Calculated properties

Mg3B7O13F in R3c, at 600 K by r²SCAN -> κL 7.3 W/m·K, lattice thermal conductivity κl in the absence of isotopic disorder 7.4 W/m·K, κL at 100 nm grain size 5.3 W/m·K, lattice thermal diffusivity 2.0 mm²/s, volumetric specific heat at constant volume 3.66 MJ/(m³ K), mode-heat-capacity-weighted average anharmonic linewidth as a percentage of frequency 1.8
YAB (YAl3(BO3)4) in R32, holes by HSE06 with spin–orbit coupling (remark: The holes are so heavy that they may hop rather than move in bands, which the calculation assumes) -> max. power factor/τ (T = 300 K) 3.4 ×10¹⁰ W/(m K² s), max. power factor/τ (T = 600 K) 6.7 ×10¹⁰ W/(m K² s), max. power factor/τ (T = 900 K) 11 ×10¹⁰ W/(m K² s)
BaGeSiS4 in P21/m, monoclinic, temp. 300 K by r²SCAN+rVV10 -> 3rd-order/2nd-order force ratio in percent for thermal displacements with classical statistics 17, Γ_4ph as a percentage of Γ_total for heat-carrying phonons 7, percentage of κ_lat carried by phonon coherences 6
TiSi2-type TiGe2 by r²SCAN -> zero-point lattice expansion ΔV/V 0.52 % of volume, average atomic volume at room temperature 16.02 A^3/atom, mass density at room temperature 6.67 g/cc, static-lattice bulk modulus 119 GPa, bulk modulus B at 0 K 116 GPa, bulk modulus B at room temperature 112 GPa [measured: volume = 15.97 Å³/atom (diffraction), density = 6.69 g/cm³ (TiSi2 type, X-ray)]
CrZrSnO6 (chromium zirconium tin oxide) in P42nm, tetragonal, temp. 300 K by r²SCAN+U -> frequency below which phonons contribute 50% of κL 84 cm^-1, frequency below which phonons contribute 90% of κL 207 cm^-1
SrSbF7 in P-1, triclinic by r²SCAN -> specific heat cv at 298 K 0.544 J g⁻¹ K⁻¹
GeS2 in I-42d, tetragonal by r²SCAN -> largest component of the Pockels tensor 4.68 pm/V, maximum electro-optic figure of merit n³r 57.4 pm/V, largest n³r divided by the dielectric constant along the field 7.34 pm/V
K2UO4 (potassium uranium oxide) in I4/mmm, tetragonal by r²SCAN -> electron Fröhlich coupling constant 19.5, valence-band Fröhlich constant 7.15, effective LO phonon energy ħω_LO 59 meV